DFT results

Pb2SSe in R-3m / PET-MAD-S 1.6 (machine-learned potential) / cell volume per atom: 28.1 Å3/atom
CrCs4O4 in C2/c, monoclinic / PBE+U / formation energy from the elements: -1.79 eV atom⁻¹; vs observed: CrCs4O4 (phase not stated): formation enthalpy -1588.5 kJ/mol (298 K, calorimetry)
rock-salt SrTe in Fm-3m, -1.6% biaxial strain in the (001) plane / PBEsol / hole eff. mass (directional harmonic avg.): 0.321 m_e / strain-induced change in total energy: 5.796 meV per atom / average in-plane stress (tensile positive): -1.700 GPa
Cs2FBr in R-3m, rhombohedral / PET-MAD-S 1.6 (machine-learned potential) (remark: without LO-TO splitting) / highest optical phonon frequency at Γ: 155 cm⁻¹
Hf3S2Se3Te in P3m1, trigonal, +2.4% (0001) biaxial strain / rev-vdW-DF2 / theoretical E_gap: 0.00 eV
ReWO6 in Pmma, orthorhombic, uniaxial strain ε = +3% along [100] / PBEsol (remark: doubtful) / strain-induced change in total energy: 8.737 meV per atom
PtZrS4, two-dimensional (2D) nanosheet, +0.8% uniaxial strain along the shortest lattice vector / PBE / a-axis length: 3.661 Å / cell length b: 5.945 Å / ⟨dNN⟩: 2.461 Å / z_max − z_min of the atomic positions: 2.971 Å / shortest Zr nearest-neighbour distance: 2.573 Å / longest Zr bond length in the first coordination shell: 2.577 Å
GaInN2 in P3m1, trigonal, +1.5% (0001) biaxial strain / GFN1-xTB (tight binding) (remark: without LO-TO splitting) / highest optical phonon frequency at Γ: 458 cm⁻¹
CuAl in P4/mmm, tetragonal / PBE / a-axis length: 2.861 Å / length of lattice vector c: 3.303 Å / theoretical density: 5.561 g/cm^3 / ⟨dNN⟩: 2.611 Å; vs observed: CuAl (η, C2/m): density 5.31 g/cm³
In3Lu in Pm-3m, cubic / rev-vdW-DF2 / cell volume per atom: 24.0 Å3/atom; vs observed: volume 23.59 Å³/atom (diffraction)
Ta2O5 in Pmmn, +0.5% biaxial strain in the (100) plane / PBE / electron effective mass m*: 0.45 m_e
NbTaN2 in P-6, hexagonal / PBE / a-axis length: 5.236 Å / length of lattice vector c: 5.830 Å / theoretical density: 10.86 g/cm^3 / ⟨dNN⟩: 2.096 Å
K2ClBr in R-3m / PBE0@PBE / theoretical smallest valence-to-conduction band gap at the same k-point: 6.616 eV
LaTaO4 in Cmc21, +2.4% biaxial strain in the (001) plane / PBEsol / strain-induced change in total energy: 10.57 meV per atom / average in-plane stress (tensile positive): 5.476 GPa
1T-hafnium disulphide / vdW-DF-C09 / cell volume per atom: 21.4 Å3/atom
Si2GeSn in P-4m2, +1% biaxial strain in the (001) plane / GFN1-xTB (tight binding) (remark: without LO-TO splitting) / highest optical phonon frequency at Γ: 342 cm⁻¹